compound	symmetry	lab value	theory	isotropic shear modulus [GPa]	isotropic modulus of elasticity E [GPa]	aggregate Poisson's ratio	second-order elastic constant C11 [GPa]	second-order elastic constant C12 [GPa]	second-order elastic constant C13 [GPa]
diamond cubic Si	Fd-3m	shear modulus = 66.2 GPa, Young's modulus = 160 GPa (diamond), Poisson's ratio = 0.28 (cubic), C11 = 165.7 GPa (diamond cubic, single crystal, 300 K, picosecond acoustics phonon imaging), C12 = 63.9 GPa (diamond, single crystal, pure), C13 = 63.9 GPa (single crystal, literature standard; sample axes, axes 1 and 2 not cube axes)	MS2	71.2	173	0.214	173	64.8	64.8
NaCl-type cesium fluoride	-	shear modulus = 9.61 GPa (NaCl structure, polycrystal, 298 K, Voigt-Reuss-Hill average of single-crystal constants, from single-crystal elastic constants), Young's modulus = 25.41 GPa (NaCl structure, polycrystal, 298 K, Voigt-Reuss-Hill average of single-crystal constants, from single-crystal elastic constants), Poisson's ratio = 0.318 (Voigt-Reuss-Hill average of Haussühl's measured elastic constants), C11 = 44.06 GPa (NaCl structure), C12 = 13.8 GPa (NaCl structure, single crystal, 298 K, adiabatic, ultrasonic)	hybrid DFT (HSE06)	10.0	26.1	0.304	40.4	13.1	13.1
rhombohedral antimony	R-3m	shear modulus = 19.3 GPa, Young's modulus = 77.9 GPa (298 K), Poisson's ratio = 0.251, C11 = 101 GPa (α-As type), C12 = 34.5 GPa (single crystal, 295 K), C13 = 29.2 GPa (single crystal, 295 K)	vdW-DF-cx	30.0	73.2	0.218	102	24.3	26.5
fluorite uranium dioxide	-	shear modulus = 85 GPa, Young's modulus = 192.9 GPa (ceramic, 298 K, sample density 10.37 g/cm3), Poisson's ratio = 0.302 (ceramic, density 10.37 g/cm3), C11 = 396 GPa (cubic, single crystal, 298 K), C12 = 118.7 GPa (experiment of Fritz)	HSEsol	98.1	257	0.309	411	130	130
pseudobrookite magnesium dititanate	-	Young's modulus = 250 GPa (298 K)	PBE0	81.9	214	0.305	338	160	116
hcp thallium	-	shear modulus = 2.67 GPa, Young's modulus = 7.9 GPa (hcp, 298 K), Poisson's ratio = 0.46 (hcp), C11 = 40.8 GPa (hexagonal, single crystal, 298 K, adiabatic), C12 = 35.4 GPa (single crystal, 300 K), C13 = 29.9 GPa (hexagonal, single crystal, 298 K)	BEEF-vdW	5.44	15.1	0.389	27.6	20.6	16.9
hexagonal vanadium diboride	-	Young's modulus = 510 GPa	LAK	260	603	0.161	722	115	124
Mn₃Sn	P6₃/mmc	C13 = 18.1 GPa (hexagonal kagome, antiferromagnetic, single crystal, 300 K, resonant ultrasound spectroscopy)	PBE+D3	60.5	157	0.298	241	94.1	59.7
TiOCl	Pmmn	-	rev-vdW-DF2	30.8	73.6	0.195	149	4.7	15.8
otavite (cadmium carbonate)	R-3c	-	BLYP	30.7	82.0	0.336	153	77.0	59.2
β-nickel monoaluminide	-	shear modulus = 70 GPa (single crystal, aggregate average of measured single-crystal constants), Young's modulus = 184 GPa (B2, 298 K), Poisson's ratio = 0.318 (ultrasonic pulse-echo), C11 = 212 GPa (B2, single crystal, 298 K), C12 = 143 GPa (B2, single crystal, 298 K)	HSE06+D3	96.1	247	0.284	264	154	154
cerium dialuminide	Fd-3m	Poisson's ratio = 0.168	rev-vdW-DF2	48.6	120	0.231	158	31.8	31.8